Computed values

## low quartz (silica)
r²SCAN results
theoretical minimum vertical gap between the valence and conduction bands: 6.89 eV
expt.: SiO2 (P42/mnm): optical gap = 8.75 eV (single crystal, 290 K, optical absorption threshold)

## Ga1 N1 O1 Zn1 (Pmc2$_{1}$)
HSE06 results
theoretical minimum vertical gap between the valence and conduction bands: 1.81 eV
theoretical SOC-corrected band gap: 1.77 eV
ρ: 5.83 g cm⁻³
E$_{hull}$ (compound itself excluded from the hull): 77 meV per atom

## arsenopyrite-type rhodium diantimonide
r2SCAN+rVV10 results
theoretical minimum vertical gap between the valence and conduction bands: 0.17 eV

## K1 Li2 S4 Sb1 (I$\bar{4}$2m)
HSE06 results
theoretical minimum vertical gap between the valence and conduction bands: 3.24 eV